Calculated properties

| Compound | Space group | Case | experiment | Method | Computed electronic band gap [eV] |
|---|---|---|---|---|---|
| ordered In0.5Ga0.5N | P3m1 | +0.75% uniaxial strain along [1-100] | In0.5Ga0.5N (alloy, wurtzite, P63mc): band gap = 1.75 eV (film, 295 K, optical absorption) | HSE06@PBE | 1.3 |
| Ge2Y2Te5 | P-3m1 | -3% biaxial strain in the (0001) plane | - | LDA | 0.9 |